First-principles data

According to WC, the (110) facet of AgTaS3 in Cmcm, orthorhombic (9.7 Å thick film) (remark: doubtful: it includes the strain energy of another functional's geometry) has a surface energy of 0.98 J/m².
According to PBEsol, Sb(Si) (next to 1 Mo, 5 Pt and 2 Si) in MoPt2Si3 in Pmc21, orthorhombic (substituted fraction x = 1/12) has a density of states within about 0.4 eV of the Fermi level of 0.237 states/eV per atom.
According to SevenNet-0 (machine-learned potential), the (100) facet of ordered Si0.5Ge0.5O2 in Cmmm, orthorhombic (6.1 Å thick film) has a surface energy of 0.79 J/m².
According to PBE, ZrCuSiAs in P4/nmm has a lattice constant a of 3.675 Å and a lattice constant c of 9.680 Å. Experimentally, ZrCuSiAs (P4/nmm) has a = 3.674, c = 9.571 Å (ZrCuSiAs type).
According to PBE, the (100) facet of SrCoNiAs2 in I-4m2, tetragonal (6.0 Å thick film) has a density of states within about 0.2 eV of the Fermi level of 0.520 states/eV per atom.
According to PBEsol, hafnium silicate in Fmmm, orthorhombic has an energy of formation of -3.06 eV per atom. Measurements on HfSiO4 (I41/amd) find a formation enthalpy of -2050 kJ/mol, or -3.542 eV/atom (powder, 298 K, drop solution calorimetry).
According to PBE, neutral Sc(Y) (site 3 of 4) in Y9Sc2InN12 in C2/m, monoclinic (24 atoms per supercell) has a calculated widest gap near the Fermi level of 0.510 eV and a calculated gap between filled and empty levels of 0.510 eV.
According to MACE-MPA-0 (machine-learned potential), Zn4TeSeO2 in P-42m, tetragonal (remark: doubtful: the cell and its end members may not have kept one structure) has an energy of mixing from Zn4TeSe3 and Zn4TeO3 in the P-43m structure of 71.64 meV/atom.
At the PBE level, Tl2Ga2Se2TeS in Fmm2, orthorhombic (remark: doubtful: the cell and its end members may not have kept one structure) shows an energy of mixing from TlGaSeTe and TlGaSeS in the Fmmm structure of 6.889 meV/atom.
At the HSE06@PBE level, the (11-20) facet of ordered In0.5Ga0.5N in P3m1, trigonal (8.4 Å thick film) shows a calculated band gap of 1.70 eV. In experiments on In0.5Ga0.5N (alloy, wurtzite, P63mc), the band gap is 1.75 eV (film, 295 K, optical absorption).
At the PBE+D3(BJ) level, alpha-cesium lead triiodide in Pm-3m, cubic shows a volume of 50.0 Å³ per atom. Measurements on CsPbI3 (Pnma) find a volume of 44.39 Å³/atom (293 K, diffraction).
At the PBEsol level, ordered Hf0.5Ti0.5O2 in Pmn21, orthorhombic shows a volume of 18.6 Å³ per atom.
At the HSE06 level, a sheet of BiSbTe3 in R3m (1 layer) (remark: doubtful) shows an electron affinity of 4.24 eV.
According to RPBE, the (010) facet of Ca2WN2 in C2/m, monoclinic (10.3 Å thick film) (remark: doubtful: it includes the strain energy of another functional's geometry) has a surface energy of 0.78 J/m².
According to LDA, a two-dimensional crystal of Sb2S2BrI in Pmn21, orthorhombic (layer count 2) has an ionization potential of 5.87 eV.
At the LAK level, N(O) in manganese(II) oxide in R-3m, rhombohedral (substituted fraction x = 1/14) (remark: doubtful: it includes the strain energy of another functional's geometry) shows a substitution energy of 3.94 eV.
At the PBEsol level, Mn substituting for Ru in Ru2CoNiAl4 in R-3m (1 in 8) shows a density of states within about 0.4 eV of the Fermi level of 0.349 states/eV per atom.
At the vdW-DF2 level, the (001) facet of Mg2AgCuAs2 in P-4m2, tetragonal (13.3 Å thick film) shows a density of states within about 0.2 eV of the Fermi level of 0.099 states/eV per atom.
At the PBE level, the (001) facet of MnFe2 in Fmmm, orthorhombic (5.9 Å thick film) shows a work function of 4.59 eV.
At the r2SCAN level, a (110)-oriented slab of LiAg (around 11 angstroms thick, outermost lithium swapped out for yttrium) shows a density of states within about 0.2 eV of the Fermi level of 0.623 states/eV per atom.
According to PBEsol, the (0001) facet of tin dioxide in P3221, trigonal (6.3 Å thick film) has an electron affinity of 6.37 eV. Experimentally, SnO2 (P42/mnm) has an electron affinity of 4.9 eV.
According to PBE, a neutral In-on-Te antisite in In2CTe in R3m (under -1% of biaxial strain in the (0001) plane (on the ordered crystal's own axes), 28-atom cell, from the pure elements) has a defect formation energy of 1.26 eV.
At the MACE-MPA-0 (machine-learned potential) level, neutral In(Al) (site 1 of 2) in ordered Al0.75In0.25 in I4/mmm, tetragonal (In-rich limit, 36-atom supercell) shows a defect formation energy of 0.47 eV.
According to PBEsol, BPC2 in P2221, orthorhombic has a calculated smallest direct gap of 0.599 eV.
According to PBEsol, the (010) facet of ordered Sn0.5Ge0.5O2 in Cmmm, orthorhombic (16.4 Å thick film) has a surface energy of 1.16 J/m².
At the PBE+D3(BJ) level, a two-dimensional crystal of PbGeAs2 in Cm, monoclinic (1L) shows a cleavage energy of 0.64 J/m².
At the LDA+SOC level, a two-dimensional crystal of 4H-niobium diselenide (layer count 2) shows a density of states within about 0.2 eV of the Fermi level of 0.903 states/eV per atom.
At the PBEsol level, the (100) facet of CdMnS2 in Pmn21, orthorhombic (4.1 Å thick film) shows an ionization potential of 5.11 eV.
At the PBE+D3(BJ) level, Pb substituting for In (site 6 of 8) in In8Te2Se3S3 in P3m1 (4.17% Pb) (remark: doubtful) shows a net spin moment of the cell of 0.333 μB and a largest spin moment on one atom of 0.034 μB.
At the optB88-vdW level, neutral O(i) in InGaAl2O6 in Cm, monoclinic (30-atom cell, chemical potentials of the pure elements) (remark: doubtful: it includes the strain energy of another functional's geometry) shows a defect formation energy of 1.93 eV.
At the AM05 level, the (10-10) facet of wurtzite boron phosphide (11.0 Å thick film) (remark: doubtful: it includes the strain energy of another functional's geometry) shows a surface energy of 1.59 J/m².
According to PBEsol, the (100) facet of TiTaGe2Si2 in C2, monoclinic (4.3 Å thick film) has a surface energy of 1.65 J/m².